Computed values

Experiment gives ZrS2 (P-3m1) a = 3.662 Å (hexagonal). 1T-ZrS2 in P-3m1 was studied in HSE06+D3, where its unit-cell parameter a equals 3.623 Å and its cell length c equals 5.642 Å.

In experiments on RuGa (Pm-3m), the volume is 13.64 Å³/atom (diffraction). B2 RuGa was studied in revTPSS, where its V/N equals 13.4 A^3/atom.

As measured, Y2Mo4O15 (P21/c) has a volume of 15.79 Å³/atom (293 K, diffraction). Within revPBE+D3, Y2Mo4O15 in P21/c (remark: D3 may have made this false) is found to have a V/N of 15.9 A^3/atom.

As measured, CeIn3 (Pm-3m) has a volume of 25.80 Å³/atom (diffraction). CeIn₃ in No. 221 was studied in PBEsol, where its V/N equals 24.7 A^3/atom.

cubic BAs was studied in LDA, where its ΔH_f equals -0.04 eV/atom.

As measured, SbF3 (Ama2) has a = 7.26, b = 7.46, c = 4.95 Å (diffraction, on the paper's own axes). Within r2SCAN+D3, SbF3 in Ama2 is found to have a unit-cell parameter a of 7.203 Å, a cell parameter along the b axis of 7.342 Å and a cell length c of 4.804 Å.

As measured, Th3N4 (R-3m) has a volume of 16.96 Å³/atom (diffraction). Th3N4 in R-3m was studied in HSE06+D3, where its V/N equals 16.3 A^3/atom.

Th₂Se₅ in No. 60 was studied in revTPSS, where its ΔH_f equals -1.65 eV/atom.

BaIn₂O₄ in No. 14 was studied in BEEF-vdW, where its ΔH_f equals -1.91 eV/atom.

Experimentally, Tl6SeI4 (P4/mnc) has a = 9.18, c = 9.68 Å. Tl6SeI4 in P4/mnc was studied in B3LYP (remark: it relaxed far from the starting structure), where its unit-cell parameter a equals 10.059 Å and its cell length c equals 10.342 Å.

LuCd4O(BO3)3 in Cm was studied in r2SCANh, where its ΔH_f equals -2.25 eV/atom.

Experimentally, Na2Te (Fm-3m) has a = 7.3 Å (diffraction). Na₂Te in No. 225 was studied in r2SCAN+D3, where its unit-cell parameter a equals 7.207 Å.